Simulation summary

According to HSE06, SrSiO3 (Pm-3m) (-0.8% uniaxial strain along [110]) has a calculated direct gap Eg,dir of 5.380 eV.

According to MACE-MPA-0 (machine-learned potential), CaSe₂ (C2/c) (remark: doubtful) has a mean atomic volume of 26 Å3/atom.

At the LAK level, Zn₄BeMgTe₆ (P3m1) shows a directionally averaged hole effective mass (harmonic mean) of 0.325 mₑ.

At the HSE06 level, MnFeZn2 (Fm-3m) shows an electronic density of states near the Fermi level (within about 0.2 eV) of 0.328 states/eV per atom, an electron spin polarization in an energy window around EF of -29.49 % and a maximum site-projected spin moment of 4.087 μB.

According to GGA-PBEsol, Ag₃Pt (Pm-3m) has a mean atomic volume of 16 Å3/atom.

According to r²SCAN, Au₄Pd₂La (I4/mmm) (with the lattice vectors of SrPd₂Au₄) has an electronic density of states near the Fermi level (within about 0.2 eV) of 0.367 states/eV per atom.

According to HSE06, AlYPAs (R3m) has a calculated direct gap Eg,dir of 2.204 eV and a directionally averaged hole effective mass (harmonic mean) of 0.362 mₑ.

According to GGA-PBEsol, rhombohedral LaGaO3 (R-3c) (at 15 GPa) has a calculated direct gap Eg,dir of 4.639 eV. Experiment gives LaGaO3 (Pnma) at ambient pressure a band gap of 4.4 eV.

According to PET-OMat-S+D3(BJ) (machine-learned potential), GaCa₂AgSe₄ (I-42m) (remark: without LO-TO splitting) has a highest optical phonon frequency at Γ of 231 cm-1.

According to r2SCAN+D3(BJ), BaVZnF6 (P312) has a formation energy of -3.3 eV atom⁻¹.

At the r²SCAN level, ordered Sc₀.₅Al₀.₅N (R3m) ((11-20) biaxial strain, ε = -3%) shows a lattice parameter c of 15.77 angstrom, a crystallographic density Dx of 3.450 g/cm3, a mean NN distance of 1.913 angstrom, a shortest Sc–X distance (X in the first shell) of 2.011 angstrom, a maximum distance from Sc to its first-shell neighbors of 2.099 angstrom and an ε⊥ (normal to the (11-20) plane) of 2.597 %.

At the r²SCAN level, Cu₂RuCa (R3m) shows a mean atomic volume of 19 Å3/atom.

According to r²SCAN, ordered Co₄Si₀.₅Ge₀.₅ (P4/m) has a crystallographic density Dx of 8.554 g/cm3, a mean NN distance of 2.450 angstrom, a unit-cell parameter a of 5.547 angstrom, a lattice parameter c of 3.610 angstrom, an avg. distance from Si to its 12 NNs of 2.488 angstrom and an avg. distance from Ge to its 12 NNs of 2.532 angstrom.

According to HSE06, ordered Mg₀.₂Zn₀.₈O (I4/mmm) ((100) biaxial strain, ε = -0.75%) has a calculated direct gap Eg,dir of 4.174 eV. As measured, Mg0.2Zn0.8O (alloy, Fm-3m) has a smallest direct gap of 4.73 eV (film, abstract says band gap).

According to WC, GaAl₂Zn₉ (P-1) has a calculated E_gap of 0.0 eV.

At the r²SCAN level, PtNb₂ (I4/mcm) (under 9 GPa pressure) shows a mean atomic volume of 17 Å3/atom.

According to r2SCAN+D3(BJ), AlScZn₃S₆ (R3m) has a mean atomic volume of 20 Å3/atom.

According to RPA@r2SCAN, Al₂InN₃ (Cmc2₁) has a formation energy of -1.1 eV atom⁻¹.

According to HSE06, ordered ZrIn₀.₅Al₀.₅ (P4/mmm) (remark: without LO-TO splitting) has a highest optical phonon frequency at Γ of 304 cm-1.

According to r²SCAN, aluminium tetraoxycarbide (Cmc2₁) ((001) biaxial strain, ε = +0.5%) has a mean atomic volume of 12 Å3/atom. In experiments on unstrained Al4CO4 (Cmc21), the volume is 12.46 Å³/atom (diffraction).

At the GGA-PBEsol level, Zn₃PtSr₂ (R-3m) shows a formation energy of -0.4 eV atom⁻¹.

According to GGA-PBEsol, BaTiNb2O8 (C2/m) has a K0 of 43 GPa.

According to r²SCAN, nickel tungsten oxide (P2/c) ((010) biaxial strain, ε = -0.75%) (remark: not the ground state; without LO-TO splitting) has a highest optical phonon frequency at Γ of 882 cm-1. When unstrained NiWO4 (monoclinic wolframite, P2/c) is measured, the highest zone-centre phonon is 892 cm⁻¹ (single crystal, 300 K, polarized Raman scattering).

According to r²SCAN, magnesium boronitride (P4/mmm) (uniaxially strained by +2.4% along [110]) has a strain energy per atom of 2.487 meV atom⁻¹ and a uniaxial stress (tension positive) of 3.167 GPa.